formula  space group  case  observed  theory  remark  result
As31Be8BiCd8Si16  P1, triclinic  -  -  r²SCAN, without spin-orbit coupling, averaged at 300 K, over all directions  -  mean hole mass 0.47 mₑ
CrB-type LaGa  Cmcm  -  -  r²SCAN+rVV10  the magnetic order is undecided  largest atomic moment 0.04 μB; magnetisation 0.02 T; size of the spin polarisation at Fermi level 47 %; lead of parallel spins over the best other order 1 meV per magnetic atom
CrNi6Cu  P4/mmm  (112) surface  -  RPBE  -  adsorption energy of H by RPBE -0.49 eV; adsorption energy of S by RPBE -1.96 eV; adsorption energy of H less that of S by RPBE 1.47 eV
Ba2O3Pd  Immm, orthorhombic  neutral O-site vacancy, O-rich growth conditions  -  DFT-r2SCAN  -  formation energy 3.23 eV
Cd2Se3Zn  Imm2, orthorhombic  -  -  DFT-r2SCAN  -  electronic permittivity by r2SCAN 6.54
BaTeO3  P21/m  -  -  DFT-HSE06  -  electronic permittivity 3.45; lowest optical vibration at Γ 45 cm⁻¹; highest vibration at Γ, with the longitudinal shift 783 cm⁻¹
TlDyS2  R-3m  -  -  r²SCAN+rVV10  4f moments left out  magnetic moment 0.00 μB per atom
(110)-oriented AlLiMgPt surface  F-43m, cubic  -  -  DFT-r2SCAN  -  work function 4.09 eV
La3Ni2O7 (bilayer lanthanum nickelate)  Cmcm, orthorhombic  -  ordered moment = 0.66 μB (powder, for Ni, 4 K, muon spin rotation)  DFT-r2SCAN  -  largest atomic moment 1.38 μB; magnetisation 0.00 T; lead of parallel spins over the best other order -35 meV per magnetic atom
Sr3Zn  P4/mmm, tetragonal  -  -  r²SCAN+rVV10  -  bulk modulus 18 GPa
diamond-cubic Ge  Fd-3m  interstitial Ni  -  the study of a defect (r²SCAN, against HSE06's band edges)  -  defect's formation energy in mid-gap, under the growth that favours it 2.02 eV; interstitial's formation energy in mid-gap, from its element 1.50 eV
Mn2Fe5Al  R-3m  (12-38) surface  -  DFT-r2SCAN  -  work function 4.06 eV
LaYSe3  Cmcm  -  -  DFT-r2SCAN  -  volume 27.7 Å³ per atom
zircon-type ZrSiO4  -  -  -  G0W0 from r²SCAN, before the exciton  -  calculated band gap by G0W0, before the exciton 7.30 eV
Ca2Rh3Sn5  Cmc21, orthorhombic  -  -  DFT-r2SCAN  -  density 7.67 g/cm³; energy above competing phases 44 meV/atom; cohesive energy 4.27 eV/atom; states at Fermi level 0.54 per eV per atom
Hf6N  P-31m, trigonal  -  -  DFT-r2SCAN  -  bulk modulus 133 GPa